Simulation summary

tetragonal VMoC in I-4m2
functional: PBEsol
mean density of states in a window of roughly ±0.2 eV centred on E_F: 0.701 states/eV per atom
Hill-averaged shear modulus G_H: 132.3 GPa
isotropic Young's modulus in the Voigt–Reuss–Hill (VRH) scheme: 333.3 GPa
elastic constant C11: 579.5 GPa
elastic constant C12: 115.9 GPa
elastic constant C13: 135.7 GPa

cubic NiCu3 in Pm-3m
functional: PBEsol
mean density of states in a window of roughly ±0.2 eV centred on E_F: 0.549 states/eV per atom
Hill-averaged shear modulus G_H: 61.68 GPa
isotropic Young's modulus in the Voigt–Reuss–Hill (VRH) scheme: 166.8 GPa
elastic constant C11: 228.7 GPa
elastic constant C12: 167.6 GPa
elastic constant C44: 98.41 GPa

β-SiC, +2% axial strain along [001] at fixed cross-section
functional: PBE
calculated band-gap energy: 1.3 eV
measured: unstrained SiC (3C, F-43m): band gap 2.2 eV (bulk)

ZB GaAs, -1.5% isotropic strain within the (111) plane
functional: MS2
cell volume per atom: 22 Å^3/atom
measured: unstrained GaAs (F-43m): volume 22.59 Å³/atom (diffraction)

tetragonal IrRhAl2 in P4/mmm, superlattice with a 1 + 1 repeat
functional: PET-OMat-S (machine-learned potential)
enthalpy of formation: -1.0 eV per atom

fcc Al
functional: RPBE
remark: doubtful
Fermi-surface average of v_F: 14.54 10⁵ m/s

trigonal IrRhPt2 in P3m1
functional: r²SCAN
K_0: 291 GPa

trigonal TaNbC in P3m1, superlattice with a 1 + 1 repeat
functional: LDA
mean density of states in a window of roughly ±0.4 eV centred on E_F: 0.400 states/eV per atom